Simulation summary

ZrTi2Sb (space group P42/mmc)
functional: r²SCAN
atomic volume: 19 Å^3/atom

Li2MoO3(TeO3) (space group R3)
functional: r2SCAN+rVV10
atomic volume: 12 Å^3/atom
observed: Li2MoO3(TeO3) (P21/c): volume = 12.17 Å³/atom (293 K, diffraction)

MgCN2 (space group I-4m2)
functional: r²SCAN
atomic volume: 14 Å^3/atom

Li2CrO2F (space group P-3m1)
functional: r2SCAN+U
atomic volume: 9 Å^3/atom

CsSb2F7 (space group C2)
functional: PBE0
atomic volume: 22 Å^3/atom
observed: CsSb2F7 (C2/c): volume = 18.57 Å³/atom (diffraction)

MgAgAlSb2 (space group P-4m2)
functional: r²SCAN
atomic volume: 26 Å^3/atom

RbNbBr6 (space group I-4)
functional: r2SCAN+rVV10
atomic volume: 35 Å^3/atom

NaLi2Cu2P2 (space group P63mc)
functional: r²SCAN
atomic volume: 16 Å^3/atom

Sc3TaC2 (space group R-3m)
functional: r²SCAN
atomic volume: 16 Å^3/atom

Rb3TlCl4 (space group R-3m)
functional: r2SCAN+rVV10
atomic volume: 34 Å^3/atom

KGa3 (space group I-4m2)
functional: r²SCAN
atomic volume: 24 Å^3/atom
observed: volume = 24.30 Å³/atom (diffraction)

BiScO4 (space group I41md)
functional: r²SCAN
atomic volume: 13 Å^3/atom

CsAuS2 (space group P4/mbm)
functional: r²SCAN
atomic volume: 30 Å^3/atom

Rb2Li6Pd (space group Fm-3m)
functional: r²SCAN
atomic volume: 32 Å^3/atom

K2Na(SCN)3 (space group R3)
functional: r²SCAN
atomic volume: 22 Å^3/atom

Li2TiTe3 (space group C2/m)
functional: r²SCAN
atomic volume: 25 Å^3/atom

KTiF5 (space group C2/c)
functional: r²SCAN
atomic volume: 18 Å^3/atom

Ba2ZnSe3 (space group Pnma)
functional: r2SCAN+rVV10
atomic volume: 30 Å^3/atom

Nb3Al2C (space group P4132)
functional: r²SCAN
atomic volume: 15 Å^3/atom

Ca6GeN2Se (space group Cmmm)
functional: r²SCAN
atomic volume: 22 Å^3/atom

Li2BaSrN2 (space group P-3m1)
functional: r2SCAN+rVV10
atomic volume: 16 Å^3/atom

La3MgAlSe7 (space group P63)
functional: r²SCAN
atomic volume: 26 Å^3/atom

LuRhF6 (space group R-3)
functional: r²SCAN
atomic volume: 14 Å^3/atom

NaTlO (space group R3m)
functional: r²SCAN
atomic volume: 20 Å^3/atom

Cs2PbGeI6 (space group Fm-3m)
functional: r2SCAN+rVV10
atomic volume: 45 Å^3/atom

Na2PtCl4 (space group P4/m)
functional: r²SCAN
atomic volume: 25 Å^3/atom

TlHgBr3 (space group P4/mmm)
functional: r2SCAN+rVV10
atomic volume: 31 Å^3/atom

TlGa2Cl7 (space group C2)
functional: r²SCAN
atomic volume: 31 Å^3/atom

TlFeSe2 (space group Fdd2)
functional: r2SCAN+rVV10
atomic volume: 28 Å^3/atom
observed: TlFeSe2 (C2/m): volume = 25.75 Å³/atom (diffraction)

RbMg4Sb3 (space group P4/mmm)
functional: r2SCAN+rVV10
atomic volume: 31 Å^3/atom

TcIrB4 (space group Pmm2)
functional: r2SCAN+rVV10
atomic volume: 9 Å^3/atom

Mg2ZnAsN (space group P4/mmm)
functional: r²SCAN
atomic volume: 15 Å^3/atom